DFT results

Ag (Fm-3m) | PBEsol | electronic density of states near the Fermi level (within about 0.2 eV) 0.263 states/eV per atom | mean Fermi speed 14.21 10⁵ m/s | melting temperature T$_{m}$ 1208 K [experimental value: melting point = 961 °C (>99% pure)]
KLaSn2O6 (Amm2) | PBE (remark: doubtful) | hole conductivity effective mass (directional harmonic mean) 2.027 mₑ
CdI$_{2}$ (cadmium(II) iodide), nanosheet | PET-OMat-S (machine-learned potential) (remark: without LO-TO splitting) | highest Γ-point phonon frequency 137 cm⁻¹
chalcopyrite silver indium diselenide (I-42d) | SevenNet-l3i5 (machine-learned potential) | mean atomic volume 29 Å3/atom [experimental value: volume = 27.27 Å³/atom (diffraction)]
RuTiS$_{4}$ (Cmmm), under 2.5 GPa pressure | PBE | mean atomic volume 18 Å3/atom
CdP$_{2}$ (cadmium diphosphide) (I4$_{1}$22) | PBE (remark: doubtful: it includes the strain energy of another functional's geometry) | enthalpy of formation -0.1 eV/atom
Mg$_{2}$GeSnO$_{6}$ (Cc), (100) biaxial strain, ε$_{∥}$ = +1.5%, ε$_{⊥}$ = 0 | r2SCAN+D3(BJ) | hole conductivity effective mass (directional harmonic mean) 5.267 mₑ
CrMnSi$_{2}$ (Pmn2$_{1}$) | r2SCAN | electronic density of states near the Fermi level (within about 0.2 eV) 0.520 states/eV per atom | electron spin polarization in an energy window around E$_{F}$ -48.02 % | largest single-site spin moment (m$_{max}$) 1.940 μB